First-principles data

Calculations on GdY2Ag3In3 (space group Amm2) (+1% biaxial strain in the (001) plane) with r²SCAN yield a magnetization M of 0.81 μB per atom. With LDA, we obtain for Al2PdFe2B2 (space group Cmmm) a magnetization M of 0.23 μB per atom. With OFR2, we obtain for AlFe3Mn2 (space group P4/mmm) a magnetization M of 0.86 μB per atom. With vdW-DF-cx, we obtain for BaMn2Pb2 (space group I4/mmm) (on the lattice of BaMn2Sn2) a magnetization M of 0.00 μB per atom. Calculations on GaCoCu2Se4 (space group Fmm2) (spin-parallel state) with HSE06 yield a magnetization M of 0.25 μB per atom. Calculations on Ni7Pt2Pd2 (space group C2/m) with r²SCAN yield a magnetization M of 0.64 μB per atom. With LDA, we obtain for Sn6Co5Au (space group P-3m1) a magnetization M of 0.00 μB per atom. With PBEsol, we obtain for Pt2Co (space group I4/mmm) a magnetization M of 0.87 μB per atom. Calculations on Ni (space group Fm-3m) (+1.5% biaxial strain in the (110) plane) with PBEsol yield a magnetization M of 0.61 μB per atom. In experiments on unstrained Ni (fcc, Fm-3m), the saturation moment per atom is 0.604 μB. Calculations on PtNO2F6 (space group Cmmm) (uniaxially strained by +1.6% along [010], zero transverse strain) with r2SCAN+D3(BJ) yield a magnetization M of 0.10 μB per atom. Calculations on TiAl3-type Pt3V with PBEsol yield a magnetization M of 0.12 μB per atom. As measured, it has a saturation moment per atom of 0.025 μB (4.2 K, high-field magnetization to 150 kOe). With r²SCAN, we obtain for Ga2ZnCo9 (space group P4/mmm) (at p = 8 GPa) a magnetization M of 1.14 μB per atom. With r²SCAN, we obtain for MgMnW2O8 (space group P2) (spins 120° spiral) a magnetization M of 0.00 μB per atom. Calculations on Pt3Co2Rh2Ir (space group Fmmm) with SOGGA yield a magnetization M of 0.68 μB per atom. Calculations on Al4FeMn3 (space group P4/mmm) with PBEsol+SOC yield a magnetization M of 0.75 μB per atom. Calculations on BiDyBa2O6 (space group Fm-3m) (at p = 6 GPa) with PBEsol yield a magnetization M of 0.50 μB per atom. Calculations on Cu2UP2O10 (space group C2/m) ((010)-plane biaxial strain: +3%) with BEEF-vdW yield a magnetization M of 0.00 μB per atom. Calculations on Co6BaAs2 (space group P4/mmm) ((001)-plane biaxial strain: +0.8%) with PBEsol yield a magnetization M of 0.77 μB per atom. Calculations on Sn2CrO6 (space group P42/mnm) with v2-sregTM yield a magnetization M of 0.22 μB per atom. Calculations on Cr2PdTe4 (space group C2/m) (with the lattice vectors of PdTi2Te4) with PBEsol yield a magnetization M of 0.77 μB per atom. With PBEsol, we obtain for NiCo3Ru3 (space group I4mm) ((001)-plane biaxial strain: -3%) a magnetization M of 0.46 μB per atom. With HSE06, we obtain for Co2Ag2Rh3 (space group Cm) (remark: doubtful: the cell isn't fully relaxed) a magnetization M of 1.06 μB per atom. Calculations on ordered Hf0.5Ti0.5Au (space group C2/m) (uniaxially strained by +3.6% along [100], zero transverse strain) with HSE06 yield a magnetization M of 0.41 μB per atom. With r²SCAN, we obtain for K4NiP2 (space group R-3m) (on the lattice of K4PtP2) a magnetization M of 0.29 μB per atom. With PBEsol+U, we obtain for BiFe2SbO8 (space group Immm) a magnetization M of 0.00 μB per atom. With HSEsol, we obtain for D019 Co3W (space group P63/mmc) ((0001)-plane biaxial strain: -2.4%) a magnetization M of 0.62 μB per atom. With WC, we obtain for TiPtNiRu (space group F-43m) a magnetization M of 0.15 μB per atom. Calculations on C4H10Br2CuN10 (space group P-1) (at p = 4 GPa) with HSEsol yield a magnetization M of 0.04 μB per atom. Calculations on NbRuBa2O6 (space group P4/mmm) (P4/mmm-ordered, unlike-pair fraction 67%) with r²SCAN yield a magnetization M of 0.10 μB per atom. Calculations on RuScSrBaO6 (space group F-43m) with r2SCAN+rVV10 (remark: not the ground state) yield a magnetization M of 0.30 μB per atom. With vdW-DF2, we obtain for CrFrF6 (space group R-3m) (FM ordering) a magnetization M of 0.12 μB per atom. With r²SCAN, we obtain for MoWIr2Co4 (space group Amm2) a magnetization M of 0.47 μB per atom.